Computed values

| formula | symmetry | case | method | remark | result | experiment |
|---|---|---|---|---|---|---|
| Li12BaCa4 | P-6m2 | - | r2SCAN | - | net spin moment 0.00 μB per atom | - |
| monoclinic manganese iron iridium oxide (MnFe₂IrO₈) | #3 | - | r2SCAN | - | atomic volume 9.8 Å^3/atom | - |
| orthorhombic intermetallic Sr₃Ni | #62 | - | r2SCAN | - | atomic volume 42.2 Å^3/atom | - |
| hexagonal LaBr₃ | - | - | r2SCAN | - | atomic volume 31.8 Å^3/atom | volume 30.98 Å³/atom (diffraction) |
| orthorhombic magnesium niobium fluoride (MgNbF₇) | #74 | - | r2SCAN | - | formation energy -3.49 eV/atom | - |
| cubic indium hafnium chloride (In₂HfCl₆) | #225 | - | r2SCAN+rVV10 | - | net spin moment 0.00 μB per atom | - |
| tetragonal cobalt beryllium germanide (Co₂BeGe₂) | #139 | non-spin-polarized | r2SCAN | - | calculated energy band gap 0.00 eV | - |
| RbCrF3 | Cmcm | - | r2SCAN+U | - | atomic volume 17.1 Å^3/atom | - |
| wurtzite BeO | #186 | - | AFQMC on cohesion (against r2SCAN) | - | AFQMC correction to E_coh -0.10 eV/atom | - |
| triclinic silver cobalt fluoride (Ag₃Co₂F₇) | #2 | - | r2SCAN+U | - | calculated energy band gap 1.39 eV | - |
| NaPrTe2 | Fd-3m | - | HSE06 | 4f levels left out | calculated energy band gap 1.68 eV | - |
| Ti2N2ClF | P21/m | - | r2SCAN+rVV10 | - | shear modulus 36 GPa; E-modulus 87 GPa | - |
| trigonal barium lanthanum oxide (Ba₂La₆O₁₁) | #164 | - | r2SCAN+rVV10 | - | net spin moment 0.00 μB per atom | - |
| monoclinic thallium gold selenide (TlAuSe₃) | #15 | - | r2SCAN+rVV10 | - | calculated energy band gap 1.04 eV | - |
| monoclinic cesium rubidium protactinium selenide (CsRbPa₂Se₆) | #11 | - | r2SCAN | - | ρ_calc 5.55 g/cm3; energy relative to competing phases 27 meV per atom; cohesive energy per atom 4.55 eV/atom | - |
| NaCu2InI6 | C2 | - | an optimally tuned hybrid (PBE-based) | - | tuned short-range Hartree–Fock exchange fraction 41.3 %; spread of the WF selected for tuning 2.31 Å² | - |